First-principles data

GeSiO4 in I4_1md, #109, (1 1 0) facet, film 6.5 angstroms in thickness
functional: DFT (r2SCAN)
calculated direct band gap: 3.532 eV

MgV2O6 (magnesium metavanadate) in C2/m, #12, point defect v_{O}[0] (2-fold site), 27 atoms/cell
functional: DFT-PBEsol
net spin magnetic moment per cell: 2 μ_B

Ga2SeS, sheet
functional: DFT (r2SCAN)
remark: doubtful
CBM depth below vacuum: 3.8 eV

In6P5As in Cm, #8, (0 1 0) facet, film 18.8 angstroms in thickness
functional: DFT-PBEsol
valence band maximum below the vacuum level: 5.1 eV

TiSiO4 (titanium orthosilicate) in I-4, #82, point defect Ag_{Si}, 1/4 substitution
functional: optB88-vdW
net spin magnetic moment per cell: 0.999 μ_B
largest single-site spin moment (m_max): 0.136 μ_B

CuZnS2 in P3m1, #156, (11-20) facet, film 3.8 angstroms in thickness
functional: DFT (r2SCAN)
density of states within about 0.2 eV of the Fermi energy: 0.355 states/eV per atom

CdHg2Zn2Te5 in Cm
functional: DFT (LDA)
remark: doubtful: the gap is so narrow that the bands may be inverted
electron effective mass: 0.02 mₑ

SnGe2O6 in C2, #5
functional: SevenNet-0 (machine-learned potential)
Hill shear modulus: 16.51 GPa
Young's modulus (Voigt–Reuss–Hill average): 41.66 GPa
maximum zone-centre vibrational frequency of the computational cell: 837.4 1/cm
enthalpy of mixing ΔH_mix from the P3221 end members GeO2 and SnO2: -12.23 meV atom⁻¹
polycrystalline Poisson's ratio ν (Hill average): 0.261
polycrystalline longitudinal elastic wave velocity vl: 3.463 km s⁻¹

PdF4 (palladium tetrafluoride) in I4_1md, #109, (1 1 0) facet, film 9.3 angstroms in thickness
functional: SevenNet-0 (machine-learned potential)
surface energy γ: 0.3 J/m2

Si3GeSn2 in Imm2, #44, (1 0 0) facet, H-passivated thin film, t = 4.1 Å
functional: DFT-PBEsol
valence band maximum below the vacuum level: 4.8 eV

Ba2BiTaO6 in C2/m, #12, (0 1 0) facet, film 12.2 angstroms in thickness
functional: DFT (r2SCAN)
mean NN distance: 2.128 Å
geometric slab thickness excluding atomic radii: 11.34 Å
separation of the closest pair of atoms: 1.850 Å

Mg4H2O5 in P-3m1, sheet, 1 layer
functional: r²SCAN+rVV10
electron effective mass: 0.87 mₑ

SiGe in R-3m, #166, point defect H_{i}[0], supercell size: 52 atoms, chemical potential limit: Ge-rich
functional: LAK
remark: doubtful: it includes the strain energy of another functional's geometry
energy of formation: 1.7 eV

Ta2AsP in Imm2, #44, (0 1 0) facet, film 6.8 angstroms in thickness
functional: DFT-PBE
surface energy γ: 2.4 J/m2

MgHfP2 in R-3m, #166
functional: DFT (LDA)
lattice parameter along the a axis: 3.671 Å
c lattice constant: 18.34 Å

HfTiSiGeTe8, sheet
functional: DFT-PBE
remark: doubtful
valence band maximum below the vacuum level: 4.7 eV

CSi7 in P-4m2, P substituting for C, 1 in 4
functional: DFT-PBE
density of states within about 0.4 eV of the Fermi energy: 0.107 states/eV per atom

NbSnS3Se in P3m1, #156
functional: PBE+D3(BJ)
E_form: -0.7 eV atom⁻¹

WZ indium(III) arsenide, point defect S_{As}, -2% biaxial strain in the (0001) plane, 1/18 doping
functional: DFT-PBEsol
lattice parameter along the a axis: 4.213 Å
c lattice constant: 7.130 Å
average bond length at the dopant site (4 nearest neighbors): 2.623 Å
relative change in volume per atom: -0.329 %

CsHClF in Ima2, S substituting for Cl, 1 in 8
functional: DFT (LDA)
remark: doubtful: it includes the strain energy of another functional's geometry
energy of substitution: 3.3 eV

alpha-quartz germanium oxide in P3_221, #154, (0001) facet, film 9.5 angstroms in thickness
functional: PBE+D3
CBM depth below vacuum: 4.5 eV

SiC (silicon carbide) in R-3m, #166, (11-20) facet, film 10.8 angstroms in thickness
functional: DFT (r2SCAN)
surface energy γ: 2.7 J/m2
measured: SiC (phase not stated): mean surface energy = 2.8 J/m² (ceramic)

HgGeSb2 in R3m, #160, (11-20) facet, film 6.7 angstroms in thickness
functional: DFT (r2SCAN)
density of states within about 0.2 eV of the Fermi energy: 0.389 states/eV per atom

Ir6Pt in R-3m, In substituting for Ir (site 1 of 3), 16.7% In
functional: DFT-PBE
density of states within about 0.4 eV of the Fermi energy: 1.045 states/eV per atom

Li2ReCl6 in R-3, #148
functional: MACE-MPA-0+D3(BJ) (machine-learned potential)
lowest Γ-point phonon frequency excluding acoustic modes (imaginary reported as negative): 92.40 1/cm

PtPd3Ge4 in Pm, neutral H interstitial, 32-atom cell
functional: DFT (r2SCAN)
density of states within about 0.4 eV of the Fermi energy: 0.285 states/eV per atom

MgSnBr6, sheet
functional: LAK
valence band maximum below the vacuum level: 7.8 eV

CdZnCl4 in C2/m, #12
functional: PBE+D3
calculated band gap: 3.7 eV

Fe2TeSe3 in Pm, #6
functional: DFT (r2SCAN)
direction-averaged hole mass mh (harmonic mean): 0.580 mₑ
enthalpy of mixing ΔH_mix from the Pnnm end members FeTe2 and FeSe2: 31.76 meV atom⁻¹

Pb2ZrTiO6 (PZT 50/50) in P4mm, #99, point defect P_{O} (next to 1 Zr), with 16.7% phosphorus
functional: DFT (r2SCAN)
remark: doubtful: the moment doesn't fit the electron count, so bands are partly filled on this k-mesh
calculated largest energy gap near the Fermi level: 0.806 eV
calculated energy separation between the highest filled and lowest empty states: 0.000 eV

zinc-blende GaP in F-43m, (110) surface, 5.8 Å film
functional: DFT-PBE
CBM depth below vacuum: 4.9 eV
measured: electron affinity = 3.74 eV ((110) face, photoemission ionisation energy less the band gap)

In2GaAlN4 in Pm, #6
functional: DFT-PBEsol
remark: doubtful: it includes the strain energy of another functional's geometry
enthalpy of mixing ΔH_mix from the Pm end members Ga3AlN4 and In3AlN4: -3.325 meV atom⁻¹